When ordered AlP0.5As0.5 in R3m, No. 160 is calculated with MS2, the volume per atom is 22 Å3/atom.
Experimentally, unstrained LiGaS2 (Pna21) has a volume of 19.90 Å³/atom (diffraction). When LiGaS2 in P21 (+3.6% uniaxial strain along [100]) is calculated with PET-OMAD-S (machine-learned potential), the volume per atom is 20 Å3/atom.
When Ba2CaHf3O9 in Amm2, No. 38 (-2.4% uniaxial deformation along [100]) is calculated with PBE, the volume per atom is 14 Å3/atom.
When Zr4C3N in R-3m, No. 166 is calculated with PBEsol, the volume per atom is 13 Å3/atom.
We ran GFN1-xTB (tight binding) on WMoSSe3 in P3m1 (+1.5% biaxial strain in the (0001) plane) and found that its volume per atom is 19 Å3/atom.
We ran SCAN on GaBP2 in P3m1 (+2% uniaxial strain along [0001]) and found that its volume per atom is 16 Å3/atom.
When RuCuAl4 in P4/nmm, No. 129 is calculated with PW91, the volume per atom is 17 Å3/atom.
When ordered InP0.5As0.5 in P3m1, No. 156 is calculated with PET-OMat-S (machine-learned potential), the volume per atom is 28 Å3/atom.
Experiment gives LaScO3 (Pnma) at ambient pressure a volume of 13.31 Å³/atom (diffraction). We ran PET-OMAD-S (machine-learned potential) on LaScO3 in P3m1, No. 156 (at a pressure of 4.5 GPa) (remark: doubtful: it relaxed to a cell whose proportions differ from the given one's by over 8%) and found that its volume per atom is 13 Å3/atom.
When Ta2W2Mo in I4mm, No. 107 (+3% biaxial strain parallel to (001)) is calculated with EAM (force field), the volume per atom is 17 Å3/atom.
We ran PBEsol on In3AsSb2 in Imm2, No. 44 (at a pressure of 2 GPa) and found that its volume per atom is 31 Å3/atom.
As measured, unstrained CaGa2S4 (P21/c) has a volume of 22.55 Å³/atom (270 K, diffraction). We ran PET-OMAD-S (machine-learned potential) on CaGa2S4 in Cccm (+0.75% uniaxial strain along [100]) and found that its volume per atom is 21 Å3/atom.
When ordered NbAs0.25P0.75 in Cm, No. 8 (+0.8% biaxial strain parallel to (100)) is calculated with PET-MAD-S 1.6 (machine-learned potential), the volume per atom is 17 Å3/atom.
We ran PBE on LaYO3 in P3m1, No. 156 (-1.2% uniaxial deformation along [1-100]) and found that its volume per atom is 15 Å3/atom.
When ordered VS0.5Se1.5 in P3m1, No. 156 is calculated with PBE+D3(BJ), the volume per atom is 19 Å3/atom.
When ordered Hf0.25Zr0.75C in Pm-3m, No. 221 is calculated with r²SCAN, the volume per atom is 13 Å3/atom.
We ran PET-OMAD-S+D3(BJ) (machine-learned potential) on Rb5PI2 in P4/mmm, No. 123 (at a pressure of 1 GPa) and found that its volume per atom is 46 Å3/atom.
When CuMg4As3 in P-6m2, No. 187 (at a pressure of 6 GPa) is calculated with PBEsol, the volume per atom is 18 Å3/atom.
Measurements on HfO2 (P21/c) find a volume of 11.53 Å³/atom (diffraction). When monoclinic HfO2 in P21/c is calculated with PW91, the volume per atom is 12 Å3/atom.
We ran rev-vdW-DF2 on ordered Mg0.5Zn0.5Cl2 in P-4m2, No. 115 (+2% uniaxial deformation along [110]) and found that its volume per atom is 25 Å3/atom.
We ran PBE on Ge3N4 in I-43d, No. 220 and found that its volume per atom is 12 Å3/atom.
Measurements on Si (Fd-3m) find a volume of 20.02 Å³/atom (diffraction). When diamond cubic Si is calculated with MACE-MPA-0 (machine-learned potential), the volume per atom is 20 Å3/atom.
When NaCsGeF6 in F-43m is calculated with PBEsol, the volume per atom is 17 Å3/atom.
When Au4Ag5Sn3 in P3m1, No. 156 (+2.4% biaxial strain parallel to (0001)) is calculated with PET-OMat-S (machine-learned potential), the volume per atom is 20 Å3/atom.
When BaPbTi2O6 in Pmm2, No. 25 (+1% uniaxial deformation along [001]) is calculated with SevenNet-0 (machine-learned potential) (remark: doubtful: it relaxed to a cell whose proportions differ from the given one's by over 8%), the volume per atom is 14 Å3/atom.
We ran MACE-MPA-0 (machine-learned potential) on ScAuTi2O6 in I-42m, No. 121 and found that its volume per atom is 11 Å3/atom.
When MgNi2F8 in I422, No. 97 is calculated with PBE+U, the volume per atom is 12 Å3/atom.
We ran SevenNet-l3i5 (machine-learned potential) on Mg3ScGaO6 in R3m and found that its volume per atom is 12 Å3/atom.
We ran PBEsol on Ta3As5 in Pmmm, No. 47 (at a pressure of 4 GPa) and found that its volume per atom is 16 Å3/atom.
When BiFeTa2O8 in Cm, No. 8 (+1% uniaxial deformation along [010]) is calculated with PBEsol, the volume per atom is 13 Å3/atom.
We ran PET-OMAD-S (machine-learned potential) on W2MoSi6 in C222, No. 21 (-1.2% biaxial strain parallel to (100)) and found that its volume per atom is 13 Å3/atom.
We ran r2SCAN+rVV10 on Re3C in Cmcm (at 6 GPa) and found that its volume per atom is 12 Å3/atom.